## ordered In$_{0.25}$Ga$_{0.25}$Al$_{0.5}$As$_{0.5}$Sb$_{0.5}$ [C2]
DFT-PBE results
energy relative to the Fmm2 order: -0.489 meV/atom

## Sc$_{2}$AlN$_{3}$ [I4/mmm], +3% uniaxial deformation along [110]
SevenNet-0+D3(BJ) (machine-learned potential) results
lowest optical phonon at the zone centre (negative if imaginary): -193.1 cm⁻¹

## GeSiO4 [Cmmm], -1% biaxial strain in the (001) plane
DFT-PBEsol results
volume: 8.6 Å³/atom

## ZnSc$_{2}$O$_{4}$ spinel
SevenNet-0 (machine-learned potential) results
remark: without LO-TO splitting
top optical phonon: 595 cm-1

## FeMn$_{3}$ [Pm-3m]
DFT (r2SCAN) results
remark: doubtful; without LO-TO splitting
top optical phonon: 208 cm-1

## ordered W$_{0.5}$Mo$_{0.5}$O$_{3}$ [P4mm], +1.2% (001) biaxial strain
PBE0@PBE results
calculated band gap: 2.39 eV

## RbMnTiF$_{7}$ [Cmcm]
PBE+U results
energy of formation: -3.40 eV/atom

## Sb [Pm-3m], at 1 GPa
DFT-PBE results
volume: 29.3 Å³/atom
measured: Sb (Pm-3m) at ambient pressure: volume = 31.55 Å³/atom (diffraction)

## Zr$_{2}$TiN$_{3}$ [P-3m1]
RPBE results
density of states within about 0.2 eV of the Fermi level: 0.341 states/eV per atom

## ordered SnTe$_{0.5}$Se$_{0.5}$ [Pmc2$_{1}$]
rev-vdW-DF2 results
volume: 30.0 Å³/atom

## MoSTe [R3m]
SevenNet-0+D3(BJ) (machine-learned potential) results
lowest optical phonon at the zone centre (negative if imaginary): 109.0 cm⁻¹

## ordered CuI$_{0.25}$Cl$_{0.75}$ [P-43m], -2% (111) biaxial strain
GFN1-xTB (tight binding) results
calculated smallest direct gap: 1.807 eV